Compound, Space group, System, Functional, Remark, Result, measured
HfTiSi4, Amm2, "(010) surface, 7.2 Å film", PBEsol, -, average nearest-neighbour interatomic distance 2.487 Å; slab thickness between the outermost nuclei 5.948 Å; minimum nearest-neighbour distance 2.376 Å, -
Li2AgSn2, I41/amd, "(001) surface, 14.9 Å film", PBE+D3(BJ), doubtful: it includes the strain energy of another functional's geometry, specific surface energy 1.29 J m-2, -
MgPbSeTe, R3m, "neutral Li interstitial, 28-atom cell, from the pure elements", PBE, doubtful, E_form -0.13 eV, -
1T-hafnium disulphide, -, "atomically thin sheet, 1 layer", PBE0@PBE, -, IP 7.23 eV, -
InAu3(1 0 0) surface, "Pmmn, orthorhombic", 9.4 Å film, revPBE, doubtful: it includes the strain energy of another functional's geometry, specific surface energy 0.31 J m-2, -
InGaAlSb2As, Pm, -, PET-OMat-S+D3(BJ) (machine-learned potential), -, V/N 28.8 A^3/atom, -
TiSiC2(11-20) surface, "P3m1, trigonal", 8.1 Å film, HSEsol, -, IP 4.79 eV, -
In2SeS, "R3m, rhombohedral", -, r2SCAN+D3(BJ), -, computed lowest direct band-gap energy E_dir 0.936 eV, -
Cd4Se3S, "P-43m, cubic", -, r2SCAN, -, arithmetic mean of the Voigt and Reuss shear moduli 15.86 GPa; Young's modulus (Voigt–Reuss–Hill average) 43.32 GPa; excess enthalpy over a mechanical mixture of F-43m CdSe and F-43m CdS 4.060 meV per atom; Poisson's ratio (Voigt–Reuss–Hill average) 0.366; longitudinal wave velocity of the polycrystalline aggregate 3.755 km/s; v_t (polycrystal) 1.728 km/s, -
wurtzite aluminum arsenide(11-20) surface, "P63mc, hexagonal", 12.0 Å film, PBE0@PBE, -, IP 6.17 eV, AlAs (F-43m): ionisation energy 6 eV
Sn2CdMgO6, "R3, rhombohedral", -, r2SCAN+rVV10, doubtful: it includes the strain energy of another functional's geometry, ΔH_f -2.10 eV atom⁻¹, -
Nb3TaGa4O16, "I-42m, tetragonal", -, MACE-MPA-0 (machine-learned potential), -, arithmetic mean of the Voigt and Reuss shear moduli 49.84 GPa; Young's modulus (Voigt–Reuss–Hill average) 136.0 GPa; maximum phonon frequency at Γ (simulation cell) 879.1 1/cm; excess enthalpy over a mechanical mixture of I-4m2 GaNbO4 and I-4m2 GaTaO4 0.193 meV per atom, -
Al4SeS3, P3m1, "P substituting for Se, 1 in 4", SevenNet-0 (machine-learned potential), doubtful: it includes the strain energy of another functional's geometry, energy of substitution 1.46 eV, -
SnTi3O8, "C222, orthorhombic", -, MACE-MPA-0 (machine-learned potential), -, V/N 12.4 A^3/atom, -
BN, Cmc21, "neutral B vacancy, under +1% of biaxial strain in the (11-20) plane, 32-atom cell, N-rich", PBEsol, -, E_form 5.40 eV, -
GaIn2Sc3N6, "R3, rhombohedral", -, MACE-MPA-0 (machine-learned potential), -, ΔH_f -0.91 eV atom⁻¹, -
ZnMg3O4, "P3m1, trigonal", "Au_Zn defect, 1 in 4", PBE, -, total spin magnetic moment of the cell 0.998 Bohr magnetons; maximum site-projected spin moment 0.349 Bohr magnetons, -
magnesium germanium nitride (MgGeN2), "R-3m, rhombohedral", -, r2SCAN0, -, computed widest band gap in the vicinity of the Fermi level 4.590 eV; computed energy gap between occupied and unoccupied states 4.590 eV, "MgGeN2 (Pna21): band gap 4.28 eV (film, optical transmittance)"
Al3Ga2As5(11-20) surface, "Cm, monoclinic", 6.0 Å film, LDA, -, IP 5.32 eV, -
rock-salt strontium telluride(1 1 0) surface, "Fm-3m, cubic", 7.0 Å film, HSE06@PBE, -, computed VBM–CBM gap 1.73 eV, bulk SrTe (Fm-3m): smallest direct gap 3.6 eV (optical spectroscopy)
InSc3N4, "C2/m, monoclinic", "Sn_In defect, 1 in 6", rev-vdW-DF2, -, computed widest band gap in the vicinity of the Fermi level 0.797 eV; computed energy gap between occupied and unoccupied states 0.000 eV, -
calcium magnesium silicide (CaMgSi), "Pnma, orthorhombic", "Y_Ca defect, 1 in 8", MACE-MPA-0 (machine-learned potential), -, energy of substitution -0.18 eV, -
CuScTe2(11-20) surface, "P3m1, trigonal", 6.4 Å film, PBE, -, computed lowest direct band-gap energy E_dir 0.626 eV, -
Bi2MnTe4, "R-3m, rhombohedral", "atomically thin sheet, 1 layer", r2SCAN+D3(BJ), -, computed VBM–CBM gap 1.08 eV, "Bi2MnTe4 (R-3m): band gap 0.06 eV (film, 2 layers, 7 eV laser ARPES)"